Simulation summary

[SevenNet-l3i5 (machine-learned potential)] Re2TaS5Se, nanosheet, in-plane uniaxial ε = +2.4%, ⊥ shortest lattice translation: E_strain = 4.005 meV per atom, 2D uniaxial stress σ (positive in tension) = 1.806 N/m
[PET-OMAD-S (machine-learned potential)] ZrVN2 (R-3m): ΔEf = -1.5 eV atom⁻¹
[r²SCAN+rVV10] CdSSe4 (Pmn2_1, no. 31): theoretical Eg (direct) = 0.890 eV
[MACE-MPA-0 (machine-learned potential)] GaInCdS4 (P222, no. 16): lowest zone-center optical phonon frequency (negative if imaginary) = 53.69 cm-1
[SevenNet-0+D3(BJ) (machine-learned potential)] KLaTi2O6 (Amm2): polycrystalline shear modulus in the Voigt-Reuss-Hill approximation = 69.22 GPa, Hill-averaged Young's modulus = 179.5 GPa, Voigt-Reuss-Hill Poisson ratio ν_VRH = 0.297, polycrystalline P-wave velocity = 6.839 km/s, shear sound speed (polycrystalline) = 3.676 km/s, Debye characteristic temperature from elastic data = 534.0 K
[r²SCAN+rVV10] HfSe2, nanosheet: IP = 6.0 eV
[PBEsol] PtSnS2Se2, nanosheet: IP = 5.4 eV
[PET-OMat-S (machine-learned potential)] PbFCl-type CaFCl (remark: without LO-TO splitting): top zone-centre optical mode = 328 cm-1
[HSE06] Ga4P3As (Amm2), on the lattice of Ga4P3Sb: theoretical Eg (direct) = 1.491 eV
[PBEsol] Cr2O3 (R-3c), +0.75% uniaxial strain along [11-20]: cell volume per atom = 9 Å³ per atom; vs experiment: unstrained Cr2O3 (R-3c): volume 9.64 Å³/atom (diffraction)
[PBEsol] SnPdCoTi (F-43m, no. 216), at 15 GPa: unit cell dimension a = 6.054 angstrom, density ρ = 9.934 g/cm3, mean nearest-neighbour distance = 2.622 angstrom, mean distance between the cobalt site and the 8 closest atoms = 2.622 angstrom
[PBEsol] BiSbSe2Te, nanosheet: electron affinity (EA) = 4.8 eV